Simulation summary

Crystal & Symmetry & observed & Theory & Pressure derivative of the band gap [meV/GPa] & Computed hydrostatic deformation potential of the gap (dE_g/dlnV) [eV] & Computed logarithmic volume derivative of the minimum direct bandgap [eV] & Modulus of hydrostatic compression [GPa] \\
\hline
ordered Zr$_{0.5}$Ti$_{0.5}$O$_2$ & P2$_1$2$_1$2, no. 18 & Zr0.5Ti0.5O2 (columbite-type (alpha-PbO2), disordered cations, Pbcn): bulk modulus 144 GPa (ceramic, 300 K, high-pressure x-ray diffraction) & r2SCAN & 21.7 & -4.51 & -4.51 & 208 \\